Simulation summary

Tl₂Bi₂US₆ [C2/m]; DFT-HSE06; calculated band gap: 2.1 eV
YPtSb [Pnma]; DFT-HSE06; calculated band gap: 0.0 eV [expt.: YPtSb (F-43m): band gap 0.16 eV (high-temperature resistivity)]
YSc₄Se₆ [Cmcm]; DFT-HSE06; calculated band gap: 0.0 eV
NaBa4Bi3O12 [Im-3m]; GW (G₀W₀@r2SCAN); calculated band gap: 2.4 eV
SrO2 [P42/mnm]; DFT-HSE06; calculated band gap: 5.3 eV
PbCuCoF₆ [C2/c]; r2SCAN+U; calculated band gap: 1.3 eV
YTa₂Co₉ [R-3m]; DFT-r2SCAN; calculated band gap: 0.0 eV
Mg₅Rh₄Ag [P4/mmm]; DFT-r2SCAN; calculated band gap: 0.0 eV
Ca₃SnCl₂ [Immm]; DFT-HSE06; calculated band gap: 0.2 eV
Na4Ag3Cl8 [C2/m]; DFT-r2SCAN; calculated band gap: 0.0 eV
LiMnC [Fddd]; DFT-HSE06; calculated band gap: 0.0 eV
CoW₃(PO₄)₆ [R3]; DFT-HSE06; calculated band gap: 1.2 eV